Calculated properties

With r2SCAN meta-GGA, we obtain for AgMg2InTe4 [Pmn21] a magnetization M of 0.0 μB per atom.
Experimentally, ZrNBr (Pmmn) has a volume of 21.37 Å³/atom (diffraction). Calculations on ZrNBr [R-3m] with r²SCAN+rVV10 yield a volume per atom of 19 Å³/atom.